D023 MnPd3 (I4/mmm), +1% biaxial strain in the (100) plane / r²SCAN / atomic volume: 15.0 Å3/atom [experiment: unstrained MnPd3 (I4/mmm): volume = 14.83 Å³/atom (diffraction)]
RbZn4As3 (P4/mmm), +0.5% biaxial strain in the (001) plane / GGA-PBEsol / E(ε) − E(0): 0.252 meV per atom / average of the two in-plane principal stresses (tension taken as positive): 0.434 GPa
CsGdTe₂ (No. 194) / DFT-LDA / largest local magnetic moment (spin contribution): 6.901 μ_B
Y₂TiLi₆ (No. 191) / GGA-PBEsol / spin polarisation of the electronic states near the Fermi level: 5.89 %